triclinic C3H4ON2S in P-1, triclinic by r2SCAN with spin–orbit coupling → r²SCAN energy gap with spin-orbit interaction 2.95 eV
SrSc2Si3O10 in P21/m by r2SCAN with spin–orbit coupling → r²SCAN energy gap with spin-orbit interaction 5.42 eV
rhombohedral Sc6SeO12 in R-3, rhombohedral by r2SCAN with spin–orbit coupling → r²SCAN energy gap with spin-orbit interaction 3.35 eV
orthorhombic CdCa2SbP in Cmc21, orthorhombic by r2SCAN with spin–orbit coupling → r²SCAN energy gap with spin-orbit interaction 0.66 eV
Li4Ge in P213 by r2SCAN with spin–orbit coupling → r²SCAN energy gap with spin-orbit interaction 0.28 eV
monoclinic Sc2K3SbTe6 in C2/m, monoclinic by r2SCAN with spin–orbit coupling → r²SCAN energy gap with spin-orbit interaction 1.59 eV
monoclinic C12H17NO4S in P21, monoclinic by r2SCAN with spin–orbit coupling → r²SCAN energy gap with spin-orbit interaction 4.24 eV
C17H15NO2S in P-1 by r2SCAN with spin–orbit coupling → r²SCAN energy gap with spin-orbit interaction 2.86 eV
AcHI2 in R3m by r2SCAN with spin–orbit coupling → r²SCAN energy gap with spin-orbit interaction 3.84 eV
Li2InGaO4 in P2/m by r2SCAN with spin–orbit coupling → r²SCAN energy gap with spin-orbit interaction 3.57 eV
orthorhombic Pb2MgAs2 in Cmc21, orthorhombic by r2SCAN with spin–orbit coupling → r²SCAN energy gap with spin-orbit interaction 0.00 eV
Na2Sn2S3 in Cm by r2SCAN with spin–orbit coupling → r²SCAN energy gap with spin-orbit interaction 1.62 eV
RbNaHfBr6 in P-31c by r2SCAN with spin–orbit coupling → r²SCAN energy gap with spin-orbit interaction 3.77 eV
monoclinic magnesium wolframate (MgWO4) in C2/c, monoclinic by r2SCAN with spin–orbit coupling → r²SCAN energy gap with spin-orbit interaction 4.22 eV [observed: MgWO4 (wolframite, monoclinic, P2/c): band gap 4.06 eV]
hexagonal MgBa3H8 in P63mc, hexagonal by r2SCAN with spin–orbit coupling → r²SCAN energy gap with spin-orbit interaction 3.10 eV
monoclinic Mg2Rb2O3 in P21/c, monoclinic by r2SCAN with spin–orbit coupling → r²SCAN energy gap with spin-orbit interaction 3.63 eV